Q: What does HSE06+D3(BJ) give for a neutral I vacancy defect (site 2 of 2) in hexagonal AgI [P6_3mc] (32 atoms per supercell) (remark: doubtful)?
A: The calculated width of the largest electronic gap close to EF is 0.853 eV, the net spin magnetisation per cell is 0.500 μB and the max. atomic spin moment ms is 0.061 μB.
Experimentally, undoped AgI (phase not stated) has a band gap of 2.8 eV (298 K).

Task: estimate the DD-PBE0 result for N replacing O (2-fold site) in trigonal SrAl2Ge2O8 [P-3] (1 in every 24 substituted) (remark: doubtful: the run may have ended in a false, metastable or unconverged electronic or spin state).
Answer: calculated width of the largest electronic gap close to EF 3.409 eV, calculated occupied-unoccupied gap 0.000 eV and max. atomic spin moment ms 0.721 μB

Q: What does r2SCAN-L give for neutral O at an interstitial site in tetragonal Zn4S3Te [P-4m2] (32 atoms per supercell)?
A: The calculated width of the largest electronic gap close to EF is 1.563 eV and the calculated occupied-unoccupied gap is 1.563 eV.

Q: What does HSE06 give for a neutral Se vacancy in Pt2SSe [P-4m2] (32-atom cell)?
A: The calculated width of the largest electronic gap close to EF is 1.041 eV and the calculated occupied-unoccupied gap is 1.041 eV.

Q: What does HSE06 give for a neutral K vacancy defect in rhombohedral KNa2Au3As2 [R-3m] (32 atoms per supercell)?
A: The calculated width of the largest electronic gap close to EF is 0.621 eV and the calculated occupied-unoccupied gap is 0.000 eV.

Task: estimate the r2SCAN result for Br replacing P in zinc-blende AlP (x_Br = 6.25%).
Answer: calculated width of the largest electronic gap close to EF 1.417 eV and calculated occupied-unoccupied gap 0.000 eV
Experiment gives undoped AlP (zinc blende, F-43m) a band gap of 2.43 eV (298 K).

Q: What does evGW@r2SCAN give for AgBiSnS4 [Imma]?
A: The calculated width of the largest electronic gap close to EF is 0.792 eV and the calculated occupied-unoccupied gap is 0.792 eV.

Task: estimate the HSE06 result for Hg2Zn2Se3Te [P-4m2].
Answer: calculated width of the largest electronic gap close to EF 0.554 eV and calculated occupied-unoccupied gap 0.554 eV

Task: estimate the HSE06 result for Mn replacing Ga in rhombohedral InGaZnO4 [R3m] (1 in every 4 substituted).
Answer: calculated width of the largest electronic gap close to EF 3.004 eV, calculated occupied-unoccupied gap 3.004 eV, net spin magnetisation per cell 4 μB and max. atomic spin moment ms 3.462 μB
In the lab, undoped InGaZnO4 (R-3m) shows a band gap of 3.27 eV (powder, optical gap).

Q: What does r2SCAN give for a neutral Pd vacancy defect in orthorhombic K2PdF3Cl [Amm2] (28 atoms per supercell)?
A: The calculated width of the largest electronic gap close to EF is 2.598 eV.

Q: What does TPSSh give for a neutral Sb antisite on the As site (site 3 of 3) in rhombohedral Al6As5Sb [R3] (48 atoms per supercell)?
A: The calculated width of the largest electronic gap close to EF is 2.042 eV and the calculated occupied-unoccupied gap is 2.042 eV.

Q: What does ωB97X give for Hg replacing Zn (site 5 of 5) in monoclinic CdZn5Se4Te2 [Cm] (1 in every 15 substituted)?
A: The calculated width of the largest electronic gap close to EF is 5.982 eV and the calculated occupied-unoccupied gap is 5.982 eV.

Task: estimate the HSE06 result for H replacing F (2-fold site) in monoclinic BaYF5 [C2/c] (1 in every 20 substituted).
Answer: calculated width of the largest electronic gap close to EF 6.685 eV and calculated occupied-unoccupied gap 6.685 eV

Task: estimate the HSE06 result for Zn replacing Zr in monoclinic ZrO2 (1 in every 8 substituted).
Answer: calculated width of the largest electronic gap close to EF 3.192 eV, calculated occupied-unoccupied gap 1.741 eV, net spin magnetisation per cell 2 μB and max. atomic spin moment ms 0.790 μB
In the lab, undoped ZrO2 (monoclinic, P21/c) shows a band gap of 5.83 eV (direct).

Q: What does TASK give for vanadium replacing Ta in thoreaulite (Ta2SnO6) (x_V = 25%)?
A: The calculated width of the largest electronic gap close to EF is 1.636 eV and the calculated occupied-unoccupied gap is 1.636 eV.

Q: What does B3PW91 give for Fe substituting for V in α-Cu3V2O8 [P-1] (1 in 4) (remark: doubtful: the moment doesn't fit the electron count, so bands are partly filled on this k-mesh)?
A: The calculated width of the largest electronic gap close to EF is 0.871 eV, the calculated occupied-unoccupied gap is 0.000 eV, the net spin magnetisation per cell is 2 μB and the max. atomic spin moment ms is 1.536 μB.
In experiments on undoped Cu3V2O8 (P-1), the band gap is 2.18 eV (powder, diffuse reflectance).

Q: What does LDA give for Au replacing B (site 1 of 2) in hexagonal BN [P-6m2] (x_Au = 3.12%)?
A: The calculated width of the largest electronic gap close to EF is 2.466 eV and the calculated occupied-unoccupied gap is 0.586 eV.
Measurements on undoped BN (P-6m2) find an optical gap of 6.04 eV (deep-UV cryogenic micro-photoluminescence of the exciton).

Task: estimate the HSE06 result for a neutral Nb vacancy in Nb6Mn3O11 [P-3m1] (40-atom cell) (remark: not the ground state).
Answer: calculated width of the largest electronic gap close to EF 0.492 eV, calculated occupied-unoccupied gap 0.492 eV, net spin magnetisation per cell 29 μB and max. atomic spin moment ms 4.409 μB

Task: estimate the HSE06+D3(BJ) result for S replacing Cl (site 3 of 6) in triclinic FeCl3 [P1] (1 in every 24 substituted).
Answer: calculated width of the largest electronic gap close to EF 1.865 eV, calculated occupied-unoccupied gap 1.865 eV, net spin magnetisation per cell 1 μB and max. atomic spin moment ms 3.954 μB

Q: What does PBEsol give for trigonal GeSb4Te7?
A: The calculated width of the largest electronic gap close to EF is 0.211 eV and the calculated occupied-unoccupied gap is 0.211 eV.
In the lab, GeSb4Te7 (amorphous) shows an optical gap of 0.5 eV (film, optical transmission).

Q: What does HISS give for a neutral O vacancy (site 1 of 3) in KH3Cu2P2O8F2 [C2/m] (36-atom cell) (remark: doubtful: the run may have ended in a false, metastable or unconverged electronic or spin state)?
A: The calculated width of the largest electronic gap close to EF is 2.394 eV and the calculated occupied-unoccupied gap is 2.394 eV.

Task: estimate the rev-vdW-DF2 result for monoclinic Al2BP3 [Cm].
Answer: calculated width of the largest electronic gap close to EF 1.028 eV and calculated occupied-unoccupied gap 1.028 eV

Q: What does HSE06 give for Pb substituting for Cu in NaCuMnSe2 [Cm] (1 in 6)?
A: The calculated width of the largest electronic gap close to EF is 1.300 eV, the calculated occupied-unoccupied gap is 1.300 eV, the net spin magnetisation per cell is 1 μB and the max. atomic spin moment ms is 4.455 μB.

Q: What does DD-r2SCANH give for Tl replacing K in cubic Cs2KRhCl6 [Fm-3m] (1 in every 4 substituted)?
A: The calculated width of the largest electronic gap close to EF is 5.306 eV and the calculated occupied-unoccupied gap is 5.306 eV.